Calculated properties

Calculations on As2BaGeO8 [C2/m, #12] (+1.6% (001) biaxial strain) with r2SCAN yield an average volume per atom of 14 A^3/atom. With LDA, we obtain for D03 Mn3Si (+0.5% uniaxial deformation along [111]) an average volume per atom of 10 A^3/atom. In the lab, unstrained Mn3Si (Fm-3m) shows a volume of 11.71 Å³/atom (diffraction). With PET-OMAD-S (machine-learned potential), we obtain for β-CNb2 (-2% uniaxial deformation along [11-20]) an average volume per atom of 14 A^3/atom. Calculations on TaMo2Se2Te4 [P3m1] with rev-vdW-DF2 yield an average volume per atom of 25 A^3/atom. Calculations on Au2GaRhSc4 [R-3m, #166] (at p = 3 GPa) with r2SCAN yield an average volume per atom of 18 A^3/atom. Calculations on BiNaS2 [P4/mmm, #123] with LDA yield an average volume per atom of 22 A^3/atom. With vdW-DF2, we obtain for W [Im-3m] an average volume per atom of 17 A^3/atom. As measured, it has a volume of 15.85 Å³/atom (diffraction). With PBEsol, we obtain for Fe13Ga3 [Amm2, #38] (at p = 10 GPa) an average volume per atom of 11 A^3/atom. With rev-vdW-DF2, we obtain for 1T-NbS2 [P-3m1, #164] an average volume per atom of 19 A^3/atom. With MACE-MPA-0 (machine-learned potential), we obtain for Li2CaZrAs4 [P4mm] (-0.75% biaxial strain in the (110) plane) an average volume per atom of 19 A^3/atom. Calculations on Ti2W7 [P-3m1, #164] (+2.4% uniaxial deformation along [1-100]) with PBEsol yield an average volume per atom of 16 A^3/atom. With r2SCAN, we obtain for CuLa3S7Sn [P63, #173] an average volume per atom of 24 A^3/atom. With r2SCAN, we obtain for ZrVNbSb [I4/mmm] an average volume per atom of 19 A^3/atom. With PBEsol, we obtain for CsBrF2 [R-3m] an average volume per atom of 31 A^3/atom. Calculations on Al3Rh5 [Cmmm, #65] with r2SCAN yield an average volume per atom of 14 A^3/atom. Calculations on Co2Pt2Cu3 [C2/m] with MACE-MPA-0 (machine-learned potential) yield an average volume per atom of 13 A^3/atom.